First-principles data

Hg3 Se1 Te2 (I-4m2), (100) slab, 4.5 Å thick film / rSCAN / theoretical Eg: 1.2 eV
Fe3 Sn1 (P63/mmc), (10-10) slab, 9.3 Å thick film / GGA-PBEsol / theoretical Eg: 0.0 eV
ZrTi4 (I4/m), (100) surface, 13.1 Å film / HSEsol / theoretical Eg: 0.0 eV
IrInO4 (I41md) / optB88-vdW / theoretical Eg: 0.0 eV
ordered Sn0.2Ge0.4Si0.4 (P1) / HSE / theoretical Eg: 0.8 eV
triclinic CuWO4, (100) slab, 4.6 Å thick film / HSE (remark: not the ground state) / theoretical Eg: 2.2 eV [measured: bulk CuWO4 (triclinic, wolframite-related, P-1): band gap 2.3 eV (300 K, optical absorption)]
Cs3 La3 S1 Te5 (Cm) / HSE / theoretical Eg: 2.4 eV
Ru6 Si1 V5 (Cmmm), (010) slab, 12.7 Å thick film / r²SCAN / theoretical Eg: 0.0 eV
Cu1 Ir1 Pd1 Ti1 (F-43m), (110) slab, 8.5 Å thick film / HSE / theoretical Eg: 0.0 eV
ordered Cs1.5Rb0.5GeCl3Br (Amm2) / evGW0@r2SCAN / theoretical Eg: 2.8 eV
ScPdGa (P-6m2), (11-20) surface, 6.5 Å film / HSE / theoretical Eg: 0.0 eV
Nb2 Se6 Ti1 (C2/m), 2D sheet, 1L / rVV10 / theoretical Eg: 0.0 eV
Ag1 Au2 (Pnma), (100) slab, 8.7 Å thick film / HISS / theoretical Eg: 0.0 eV
Cd1 Pb2 Se4 Sn1 (R3m), (11-20) slab, 8.4 Å thick film / HSE12 / theoretical Eg: 1.8 eV
Sr3CaS2Cl4 (Pm) / HSE06+D3(BJ) / theoretical Eg: 4.8 eV
Cs2 Ge2 Se4 Sr1 (C2/m) / PBEsol+D3(BJ) / theoretical Eg: 0.7 eV